DFT results

In experiments on W (Im-3m), the band gap is 0 eV (a metal, no gap). According to LDA+SOC, W (Im-3m) has a theoretical Eg of 0.00 eV.

At the r²SCAN level, Al₄Hf₂Y (I4/mmm) ((001) in-plane biaxial strain of +0.8%) shows an E_strain of 1.605 meV atom⁻¹ and a mean in-plane stress σ∥ (positive = tensile) of 1.645 GPa.

According to SevenNet-0 (machine-learned potential), Co₂HfIn₂Ir₂Zr (P4̄m2) ((001) plane strained biaxially by -2.4%, remaining dimensions unchanged) has an E_strain of 22.18 meV atom⁻¹ and a mean in-plane stress σ∥ (positive = tensile) of -9.505 GPa.

According to r²SCAN+D3(BJ), CH₂ClI (Pna2₁) ((001) in-plane biaxial strain of -1%) has a mh* (harmonic average over directions) of 2.602 m_e.

According to PBEsol+DMFT, C₈Hf₄MoSi₃ (P3m1) has a largest local d moment surviving at long times in the paramagnet of 0.278 μB, a maximum instantaneous local moment of a d shell of 1.772 μB and a quasiparticle mass renormalization of 1.129.

At the HSE level, CHf₂Tl (P6₃/mmc) (remark: doubtful: it includes the strain energy of another functional's geometry) shows an E_form of -0.77 eV per atom.

At the rev-vdW-DF2 level, Sn3Se2Te (Cmc21) shows an E_form of -0.28 eV per atom.

At the GGA-PBEsol level, AlB₂Ga₂N₅ (Imm2) (shear strain of +3.6% between the [010] and [001] directions) shows a theoretical Eg of 2.82 eV.

According to CAM-B3LYP, ZnGaSbS (R3m) has an average volume per atom of 24.6 Å3/atom.

At the r²SCAN level, BiI₆KMg (P312) ((0001) plane strained biaxially by +1.5%, remaining dimensions unchanged) shows a theoretical minimum direct energy gap of 3.179 eV.

According to HSE12s, Nb₃Pd₄Si₄ (Immm) has a theoretical Eg of 0.00 eV.

According to GGA-PBEsol, Fe₂Pt (P3̄m1) (at p = 20 GPa) has a lattice constant a of 4.066 angstrom, a c-axis length of 5.000 angstrom, a volumetric mass density of 14.23 g/cm3, a mean nearest-neighbor separation of 2.453 angstrom, a minimum distance from Fe to its nearest neighbors of 2.444 angstrom and a longest Fe–X distance (X = first-shell neighbor) of 2.932 angstrom.

At the MACE-MPA-0 (machine-learned potential) level, Mg₂Pb₂S₃Se (Cmm2) shows a lowest zone-center optical phonon frequency (negative if imaginary) of 36.16 cm⁻¹.

According to PET-OMat-S (machine-learned potential), Mn₂Sn₂U (I4/mmm) (remark: not the ground state; doubtful: it relaxed to a cell whose proportions differ from the given one's by over 8%) has an E_form of 0.17 eV per atom.

Experiment gives Ba3GeO (Pnma) an optical gap of 0.58 eV (at an unstated temperature, by diffuse reflectance, on a polycrystal). According to HSE, Ba₃GeO (Pm3̄m) has a theoretical Eg of 0.00 eV.

According to AM05, Mn₄Si₇ (P4̄c2) has a mh* (harmonic average over directions) of 1.869 m_e.

According to MACE-MPA-0 (machine-learned potential), GaNi₂O₆P (R3) has a B0 of 199 GPa.

As measured, unstrained PtCo (P4/mmm) has a saturation moment per atom of 1.2 μB (magnetization). At the LDA+SOC level, PtCo (R-3m) (on the lattice of PtRu) shows a magnetic moment of 1.04 μB per atom.

At the LDA (VWN) level, ReFe2Al (F-43m) shows a magnetic moment of 0.73 μB per atom.

According to SevenNet-l3i5 (machine-learned potential), AsNa₂O₄Tl (I4̄2m) (remark: without LO-TO splitting) has a highest Γ-point phonon frequency of 740 cm⁻¹.

According to GGA-PBEsol, In3Al2P3As2 (Cm) has an average volume per atom of 24.3 Å3/atom.

According to PET-OMat-S+D3(BJ) (machine-learned potential), AuS2Br (C2221) (remark: without LO-TO splitting) has a highest Γ-point phonon frequency of 632 cm⁻¹.

At the GGA-PBEsol level, Al₅As₃In₂P₄ (R3m) shows a theoretical Eg of 0.65 eV.

According to r²SCAN, C₂HfSi (R3m) (+2.25% axial strain in the [0001] direction) has a theoretical minimum direct energy gap of 1.186 eV.

According to TASK, C₁₀H₄F₂O₂S (Pnma) (at p = 1.5 GPa) (remark: doubtful: the result may have an error that comes from the set-up or the analysis) has an average electron effective mass of 3.79 m_e.

At the PET-OMat-S (machine-learned potential) level, TiPdGe (P-6m2) shows a c44 of 50.26 GPa, an isotropic Poisson ratio (VRH) of 0.317, a longitudinal sound velocity vl (polycrystalline) of 5.194 km s⁻¹, a polycrystalline transverse sound velocity of 2.687 km s⁻¹ and a θD from elastic constants of 358.2 K.

According to r²SCAN, PdV₃ (Pm3̄m) has a volumetric mass density of 7.795 g/cm3, a mean nearest-neighbor separation of 2.693 angstrom, a lattice constant a of 3.808 angstrom and a ⟨dNN⟩ (Pd site, 12-fold coordination) of 2.693 angstrom.

According to r²SCAN+rVV10, Au₂CaLa₃Si₂ (P1) has a density of electronic states g(E) within roughly 0.4 eV on either side of the Fermi level of 0.688 states/eV per atom.

According to r²SCAN, Al3Te4 (C2/m) has a density of electronic states g(E) within roughly 0.2 eV on either side of the Fermi level of 0.203 states/eV per atom.

According to optB88-vdW, Ca₂In (I4/mmm) (remark: doubtful) has a density of electronic states g(E) within roughly 0.2 eV on either side of the Fermi level of 0.708 states/eV per atom.

According to r²SCAN, Co₄Ni₄Pt (I4/mmm) (ε = +2.4% along [100], all other strain components zero) has a density of electronic states g(E) within roughly 0.2 eV on either side of the Fermi level of 0.873 states/eV per atom, a spin polarisation near the Fermi level of -67.31 %, a maximum local spin moment of 1.990 μB, an E_strain of 6.889 meV atom⁻¹ and a stress along the uniaxial loading direction (positive for tension) of 8.010 GPa.

According to HSE, Co₂MnNi₆ (C2/m) has an average volume per atom of 11.7 Å3/atom.